First-principles data

## CaLi2SSiTe3 [Cm]
HSE06 hybrid DFT results
calculated E_g (direct): 1.792 eV
hole eff. mass (directional harmonic avg.): 0.614 mₑ
VRH shear modulus G: 13.30 GPa
Young's modulus E in the Hill approximation: 34.44 GPa
polycrystalline Poisson's ratio ν (Hill average): 0.294
polycrystalline longitudinal sound velocity: 3.435 km/s

## BaCa2OSb2Sr [I4mm], (001) in-plane biaxial strain of -3.6%, no out-of-plane cell relaxation
PBEsol0 results
calculated E_g (direct): 1.566 eV
E(ε) − E(0): 32.74 meV/atom
avg. in-plane stress (+ = tension): -5.636 GPa

## MgZnO2 [I41/amd], -2.4% uniaxial strain along [001], other dimensions held
HSE12s results
calculated E_g (direct): 5.528 eV
lab value: MgZnO2 (alloy, P63mc): band gap 4.5 eV (film)

## BaISe [Immm], constrained to the BaTeI lattice
evGW0@PBEsol results
calculated E_g (direct): 4.075 eV

## Ba2KOP [P4/mmm]
HSE06 hybrid DFT results
calculated E_g (direct): 1.142 eV

## HK3Se [Pm-3m]
HSE06 hybrid DFT results
calculated E_g (direct): 3.846 eV

## MgTe [R-3m], uniaxial [11-20] strain of -2%
vdW-DF3-opt2 results
calculated E_g (direct): 2.177 eV
lab value: unstrained MgTe (F-43m): band gap 3.6 eV

## N4PtSi4Zn [P4_2/mcm]
vdW-DF-cx results
calculated E_g (direct): 1.599 eV

## low quartz (O2Si), (0001) in-plane biaxial strain of +2%, no out-of-plane cell relaxation
HSE06 hybrid DFT results
calculated E_g (direct): 7.994 eV
lab value: unstrained O2Si (P42/mnm): optical gap 8.75 eV (single crystal, 290 K, optical absorption threshold)

## BeSe3TeZn3 [P3m1]
MN15-L results
calculated E_g (direct): 1.435 eV

## Cs2PbSb2 [Ibam]
vdW-DF-C09 results
calculated E_g (direct): 0.346 eV

## AgAl3As2Te2 [P-4m2], ε_biax = +1.6% in the (100) plane
HSE06 hybrid DFT results
calculated E_g (direct): 1.522 eV

## β-O3Te, uniaxial [0001] strain of +2%
HSE06 hybrid DFT results
calculated E_g (direct): 2.723 eV

## Mo2WSe6 [Cm], at 1.5 GPa
AK13 results
calculated E_g (direct): 1.227 eV

## Ga2Se2Te [I41md], -3% uniaxial strain along [001]
HSEsol results
calculated E_g (direct): 2.721 eV
E(ε) − E(0): 3.542 meV/atom
uniaxial stress (+ tensile, − compressive): -1.287 GPa

## GeSn4Te5 [I4], sheared by +2.25% between the [100] and [001] axes
HSE06 hybrid DFT results
calculated E_g (direct): 0.431 eV
E(ε) − E(0): -1.786 meV/atom
shearing stress: -0.081 GPa

## PbP2Te4 [R-3m], on the lattice of PbAs2Te4
sX-LDA results
calculated E_g (direct): 0.676 eV

## KAgZrF6 [P312]
HSE12+SOC results
calculated E_g (direct): 5.977 eV
VRH shear modulus G: 8.37 GPa
Young's modulus E in the Hill approximation: 22.13 GPa
elastic stiffness constant C11: 43.32 GPa
elastic stiffness constant C12: 27.41 GPa
elastic stiffness constant C13: 13.38 GPa

## Cd4HgSSe4 [R3m]
GGA-PBEsol results
remark: doubtful: the gap is so narrow that the bands may be crossed or inverted
calculated E_g (direct): 0.035 eV

## pseudocubic P4Si3 [P-43m], ε_biax = -1.5% in the (110) plane
GGA-PBEsol results
remark: doubtful: the gap is so narrow that the bands may be crossed or inverted
calculated E_g (direct): 0.237 eV

## Ba3MoS6 [C2/m]
r2SCAN50+SOC results
calculated E_g (direct): 2.764 eV

## calcite-type CCdO3, at 1.5 gigapascals
HSE06 hybrid DFT results
calculated E_g (direct): 5.389 eV

## HgMg3S4 [P-43m], (110) in-plane biaxial strain of +3%, no out-of-plane cell relaxation
GGA-PBEsol results
calculated E_g (direct): 1.642 eV

## F2SSr2 [P-3m1]
DD-r2SCANH results
calculated E_g (direct): 5.881 eV